HSE06+BSE predicts that ZrP2O6H2 (P-3m1) (+0.8% biaxial strain in the (0001) plane) has an exciton binding energy (lowest direct state) of 1.145 eV and an index of refraction n at a wavelength of 589 nm accounting for electron-hole attraction of 1.825. DFT (PBEsol) gives CoNiSe3 (R-3, rhombohedral) (remark: without LO-TO splitting) a highest optical phonon frequency at Γ of 262 1/cm. HSE06+D3(BJ) predicts that C7H6ClNO4S (P-1, triclinic) (-1% [001] uniaxial strain) (remark: doubtful: the cell may not be fully relaxed) has a calculated band-gap energy of 3.64 eV. HSE06 hybrid DFT predicts that Bi2WO6 (Aea2) (-1.5% biaxial strain in the (001) plane) has a calculated Eg (direct) of 3.422 eV, a strain-induced change in total energy of 3.740 meV/atom and an average in-plane normal stress (+ tensile, − compressive) of -2.825 GPa. r²SCAN+rVV10 predicts that ZrMo3Se2Te6 (P3m1, trigonal) (using the TiMo3Se2Te6 cell parameters) has a calculated band-gap energy of 0.00 eV. LAK gives SrCu2O3 (Cmmm) (remark: doubtful: it includes the strain energy of another functional's geometry) a formation energy per atom of -1.64 eV/atom. HSE06 hybrid DFT predicts that lanthanum stannate pyrochlore (+3% [110] uniaxial strain) has a calculated band-gap energy of 4.26 eV. When unstrained La2Sn2O7 (pyrochlore, Fd-3m) is measured, the band gap is 4.5 eV. r2SCAN meta-GGA gives Na3ClI2 (Imm2, orthorhombic) an average volume per atom of 38.3 Å³/atom. DFT-LDA gives chalcopyrite cadmium tin phosphide a calculated band-gap energy of 0.20 eV. Experiment gives CdSnP2 (I-42d) a band gap of 1.16 eV (chalcopyrite). r2SCAN meta-GGA predicts that Sc2NiCu2 (I4/mmm, tetragonal) has a bulk modulus K of 114 GPa. WC gives Au4Ga3Sb3 (P3m1) an electronic density of states near the Fermi level (within about 0.2 eV) of 0.383 states/eV per atom. DFT (PBEsol) predicts that In2O3 (indium oxide) (C2/m, monoclinic) ((001) biaxial strain, ε = -1.5%) has an average volume per atom of 12.1 Å³/atom. Experiment gives unstrained In2O3 (R-3c) a volume of 12.61 Å³/atom (diffraction). DFT-LDA predicts that Mn4AuAl5 (P4/mmm, tetragonal) (remark: doubtful: it includes the strain energy of another functional's geometry) has a formation energy per atom of -0.20 eV/atom. PBE0 predicts that RbPbBi (P63mc, hexagonal) ((11-20) biaxial strain, ε = +2%) has a calculated Eg (direct) of 1.078 eV. r2SCAN meta-GGA gives NaAgH2S2 (Pm) a hole effective mass mh* harmonically averaged over directions of 0.979 m0. PET-MAD-S 1.6 (machine-learned potential) gives rhombohedral BiAlO3 (+1.2% [11-20] uniaxial strain) a strain-induced change in total energy of 0.921 meV/atom and a longitudinal stress in uniaxial tension (+) or compression (−) of 2.445 GPa. r2SCAN meta-GGA predicts that Mg2PbO4 (C2/m, monoclinic) has a 50th-percentile optical transition energy of 7.363 eV. DFT (PBEsol) predicts that KSnBi (P63mc, hexagonal) (remark: doubtful) has a static dielectric constant κ of 19.4. SevenNet-0 (machine-learned potential) predicts that SrCu3Al2 (P6/mmm, hexagonal) has an elastic constant C44 of 36.27 GPa, a Poisson's ratio from the Hill-averaged bulk and shear moduli of 0.326, an isotropic aggregate VP of 4.779 km/s, a polycrystalline transverse sound velocity of 2.429 km/s and a Debye temperature from elastic constants of 312.5 K. r2SCAN meta-GGA gives PbSbSe2I (C2/m, monoclinic) a formation energy per atom of -0.53 eV/atom. DFT (PBEsol) gives Li2ZnGeSe4 (I-42m, tetragonal) (remark: doubtful) an average electron effective mass of 0.17 m0. DFT (PBEsol) gives Zr5PtFe4 (P4/mmm) (spins alternating (110) planes) a total magnetic moment per atom of 0.00 μ_B/atom. r2SCAN meta-GGA gives Cu3SeF8 (C222, orthorhombic) a crystallographic density Dx of 4.137 g cm⁻³, an average nearest-neighbor distance of 1.969 Å, an a-axis length of 5.350 Å, a cell length c of 6.388 Å and a ⟨d⟩ from the Se site to its 6 NNs of 1.957 Å. HSE06 hybrid DFT gives SrAuSeF (P4/nmm, tetragonal) a calculated Eg (direct) of 1.184 eV and a hole effective mass mh* harmonically averaged over directions of 0.609 m0. HSE06+D3 gives C6Br6 (P21/c, monoclinic) ((100) biaxial strain, ε = +1.5%) an average electron effective mass of 0.60 m0. TM gives TiW2Al6 (C222) (at 6 GPa) an electronic density of states near the Fermi level (within about 0.2 eV) of 0.758 states/eV per atom. HSE06 hybrid DFT predicts that Ba3Zn2O5 (Immm) has a calculated Eg (direct) of 1.550 eV. DFT (PBEsol) predicts that LiVPtHg (F-43m, cubic) (using the LiVPtZn cell parameters) has a calculated band-gap energy of 0.56 eV. B1WC gives Cs2MnF5 (P4/mmm, tetragonal) (+1.5% (001) biaxial strain, out-of-plane dimension fixed) (remark: not the ground state) a maximum atom-resolved spin moment of 3.726 μB. r2SCAN meta-GGA gives TaAu5 (P4/mmm) (-1.5% uniaxial strain along [100]) an average volume per atom of 17.5 Å³/atom. CHGNet 0.3.0 (machine-learned potential) gives L21 Ni2CuSn ((111) biaxial strain, ε = -2%) a strain-induced change in total energy of 5.122 meV/atom and an average in-plane normal stress (+ tensile, − compressive) of -3.027 GPa. PBEsol+DMFT gives Fe9Al2Zn (P-3m1, trigonal) a maximum long-time d-shell magnetic moment in the paramagnetic phase of 1.624 μB, a maximum equal-time d-shell moment of 2.238 μB and a quasiparticle mass enhancement of 4.031.